When NaBaIn2GaP4 (space group P-42m, tetragonal) is calculated with PET-MAD-S 1.6 (machine-learned potential), the volume is 27.7 Å^3/atom. When ordered Sn0.25Ge0.25Si0.5O2 (space group Immm, orthorhombic) (at 9 GPa) is calculated with DFT-PBEsol, the volume is 9.0 Å^3/atom. We ran MACE-MPA-0 (machine-learned potential) on Mn2CoNi (space group P4/mmm) and found that its volume is 12.3 Å^3/atom. When TiMoTe4 (space group C2/m, monoclinic) (+2% axial strain in the [010] direction) is calculated with rev-vdW-DF2, the volume is 26.2 Å^3/atom. We ran GFN1-xTB (tight binding) on Ti3GeO8 (space group P3m1, trigonal) ((11-20) in-plane biaxial strain of +1%) and found that its volume is 21.0 Å^3/atom. When NbZrO4 (space group P-4m2, tetragonal) ((110) in-plane biaxial strain of -1.5%) is calculated with MACE-MPA-0 (machine-learned potential), the volume is 11.1 Å^3/atom. When TaSbO5 (space group Pm, monoclinic) (at 12 GPa) is calculated with DFT (LDA), the volume is 11.7 Å^3/atom. We ran DFT (r2SCAN) on TiPtSiGe (space group Pmn21, orthorhombic) (+3% axial strain in the [100] direction) and found that its volume is 16.1 Å^3/atom. When CSi3 (space group P-4m2, tetragonal) is calculated with DFT-PBEsol, the volume is 14.6 Å^3/atom. We ran MACE-MPA-0+D3(BJ) (machine-learned potential) on GaAl2B2As5 (space group Imm2, orthorhombic) and found that its volume is 18.7 Å^3/atom. We ran DFT-PBEsol on La2FeAlO6 (space group R-3, rhombohedral) and found that its volume is 10.8 Å^3/atom. We ran PBE+U on Na4Eu2GeAs4 (space group Cc) and found that its volume is 27.3 Å^3/atom. We ran rev-vdW-DF2 on CdSiF6 (space group P4/mmm, tetragonal) and found that its volume is 17.4 Å^3/atom. We ran vdW-DF on ordered In0.75Ga0.25Te (space group I422, tetragonal) ((001) in-plane biaxial strain of +2.25%) and found that its volume is 37.9 Å^3/atom. When CaHfCd6 (space group P4/mmm, tetragonal) (+1.6% axial strain in the [100] direction) is calculated with DFT-PBEsol, the volume is 21.9 Å^3/atom. When Ta2V3MoC6 (space group P3m1) is calculated with DFT (r2SCAN), the volume is 9.9 Å^3/atom. When cubic perovskite SrHfO3 is calculated with PET-OMat-S (machine-learned potential), the volume is 14.2 Å^3/atom. When A15 Ti3Sb (-2% axial strain in the [110] direction) is calculated with PET-OMAD-S (machine-learned potential), the volume is 17.0 Å^3/atom. In the lab, unstrained Ti3Sb (Pm-3n) shows a volume of 17.76 Å³/atom (diffraction). When Sn2HfTiO6 (space group Fm-3m) is calculated with MACE-MPA-0 (machine-learned potential), the volume is 13.2 Å^3/atom. We ran DFT-PBE on LiY3Pd2Cd2 (space group R-3m, rhombohedral) and found that its volume is 24.0 Å^3/atom. We ran PET-OMat-S (machine-learned potential) on Co2TlS2 (space group I4/mmm, tetragonal) and found that its volume is 18.2 Å^3/atom. As measured, it has a volume of 18.13 Å³/atom (diffraction). When cubic perovskite SrTiO3 (-3% axial strain in the [001] direction) is calculated with DFT-PBEsol, the volume is 11.6 Å^3/atom. In experiments on unstrained SrTiO3 (Pm-3m), the volume is 11.91 Å³/atom (diffraction). We ran DFT (LDA) on stannite Cu2ZnSnSe4 and found that its volume is 22.6 Å^3/atom. Experimentally, it has a volume of 22.93 Å³/atom (diffraction). When Pb2SnTiO6 (space group P4mm) is calculated with SevenNet-0 (machine-learned potential), the volume is 14.9 Å^3/atom. We ran DFT-PBEsol on Cs3Ca2Cl7 (space group I4/mmm, tetragonal) and found that its volume is 32.9 Å^3/atom. When ordered Ga0.25Al0.75As (space group Amm2, orthorhombic) (+1.5% axial strain in the [100] direction) is calculated with r²SCAN+D3(BJ)-ATM, the volume is 22.8 Å^3/atom. When Zr5TiN6 (space group C2/m) (+3% uniaxial strain along [001]) is calculated with PET-OMat-S (machine-learned potential), the volume is 11.9 Å^3/atom. When InGaSe3 (space group R32, rhombohedral) is calculated with MACE-MPA-0 (machine-learned potential), the volume is 24.3 Å^3/atom. We ran PET-OMat-S+D3(BJ) (machine-learned potential) on In2GaAs3 (space group I-4m2, tetragonal) and found that its volume is 26.6 Å^3/atom. When ZnS (space group P63mc, hexagonal) ((0001) in-plane biaxial strain of +1%) is calculated with DFT-PBEsol, the volume is 19.5 Å^3/atom. As measured, unstrained ZnS (16-layer polytype, P63mc) has a volume of 19.78 Å³/atom (diffraction). We ran DFT-PBE on D019 Fe3Ga and found that its volume is 12.1 Å^3/atom. Experiment gives Fe3Ga (Pm-3m) a volume of 12.67 Å³/atom (diffraction). When CuAu-ordered InGaSb2 (space group P-4m2) (+2% uniaxial strain along [110]) is calculated with AM05, the volume is 32.5 Å^3/atom.